Calculated properties

Calculations on rhombohedral AsBiGaSb [R3m, #160] with DFT-PBEsol yield an E_f of 0.07 eV per atom.
With PBE+D3(BJ), we obtain for NbW2MoSe8 [Pmm2] (-3% uniaxial strain along [001]) (remark: doubtful) a density of electronic states g(E) within roughly 0.4 eV on either side of the Fermi level of 0.278 states/eV per atom.
With DFT (LDA), we obtain for an isolated sheet of PtSe8SnZr2 (uniaxial Δa/a_0 = +1.6%, with a the shortest lattice vector) an energy difference ΔE with respect to the unstrained lattice of 1.153 meV/atom and an in-plane uniaxial stress (+ tensile, − compressive) of 0.674 N/m.
With HSE06@PBE, we obtain for trigonal CdSe4Zn3 [P3m1, #156] a calculated electronic band gap of 1.66 eV. Measurements on CdSe4Zn3 (alloy, F-43m) find a band gap of 2.46 eV (film, 15 K, photoluminescence).
Calculations on triclinic AgLuO12Sb4 [P-1, #2] with vdW-DF-C09 (remark: doubtful) yield a density of electronic states g(E) within roughly 0.4 eV on either side of the Fermi level of 0.063 states/eV per atom.
Calculations on rhombohedral As4Ga5P [R3m, #160] with PET-OMat-S (machine-learned potential) yield a Hill-averaged shear modulus G_H of 39.85 GPa, an isotropic Young's modulus in the Voigt–Reuss–Hill (VRH) scheme of 98.61 GPa, a Voigt-Reuss-Hill Poisson ratio ν_VRH of 0.237, a Vickers hardness predicted by an empirical model of 6.017 GPa, a polycrystalline longitudinal elastic wave velocity v_l of 4.880 km s⁻¹ and a transverse acoustic velocity v_T in polycrystalline form of 2.864 km s⁻¹.
Calculations on orthorhombic O2Ti [Pca21, #29] (at the lattice parameters of HfO2) with DFT-HSE06 yield a calculated electronic band gap of 3.32 eV. As measured, unstrained O2Ti (phase not stated) has a band gap of 3.0 eV (298 K).
With SevenNet-0 (machine-learned potential), we obtain for tetragonal MoO6W [P4/mmm, #123] (under 2.5 GPa) a volume of 14.2 Å³/atom.
With DFT-r2SCAN, we obtain for cubic PtSiTi [F-43m, #216] ((001) in-plane biaxial strain of -1.6%) a volume of 16.6 Å³/atom.
With PET-OMat-S (machine-learned potential), we obtain for monoclinic Li5O5Sb [C2/m, #12] (-1.5% uniaxial deformation along [001]) a volume of 9.9 Å³/atom. When unstrained Li5O5Sb (C2/m) is measured, the volume is 9.64 Å³/atom (diffraction).
With DFT-PBE, we obtain for monoclinic Ge3Ni4Si [Pm, #6] ((010) in-plane biaxial strain of +0.8%) a volume of 13.5 Å³/atom.
Calculations on Ba3Ti3O8 [C2/m] (-2% uniaxial strain along [100]) with DFT-PBE yield a volume of 14.2 Å³/atom.